DFT results

PBE gives VRbCl3 (P6_3/mmc) (+2.25% biaxial strain in the (0001) plane) a highest spin moment of any atom of 2.607 μB, a strain energy per atom of 2.135 meV/atom and a mean in-plane stress σ∥ (positive = tensile) of 0.650 GPa. As measured, unstrained VRbCl3 (P63/mmc) has an ordered moment of 2.31 μB (for V, neutron diffraction).

PBEsol predicts that MnCdSe2 (P3m1) (remark: not the ground state) has a highest spin moment of any atom of 4.298 μB.

r²SCAN gives VFeBa4O8 (Cmmm) a highest spin moment of any atom of 4.070 μB.

PBE predicts that Co2Zr4B (Fd-3m) has a highest spin moment of any atom of 0.000 μB.

r²SCAN gives Na11Li3Co2O9 (P3) a highest spin moment of any atom of 2.580 μB.

PBE gives Y12Co6In (Im-3) a highest spin moment of any atom of 0.000 μB.

PBE+U gives BiCo2LiO4 (P4/nmm) a highest spin moment of any atom of 2.630 μB.

PBE predicts that rutile molybdenum dioxide (P4_2/mnm) (remark: doubtful) has a highest spin moment of any atom of 1.811 μB.

HSE06 gives AlFeBi2O6 (R3) (+1.2% uniaxial strain along [1-100]) (remark: not the ground state) a highest spin moment of any atom of 4.195 μB.

HSEsol gives spinel cadmium chromium selenide a highest spin moment of any atom of 2.982 μB.

PBE+U gives V7MgO12 (P1) a highest spin moment of any atom of 1.910 μB.

PBE predicts that CsKRuF6 (F-43m) has a highest spin moment of any atom of 1.624 μB.